When hexagonal NaKRbSb [P6$_3$mc] is calculated with hybrid DFT (HSE06), the theoretical smallest direct gap is 0.850 eV and the hole mass (harmonic mean over directions) is 0.674 m_e. When cubic InTe [Pm$\bar{3}$m] (at 3 GPa) is calculated with hybrid DFT (HSE06), the volume is 26.5 Å³/atom. As measured, InTe (Fm-3m) at ambient pressure has a volume of 29.22 Å³/atom (diffraction).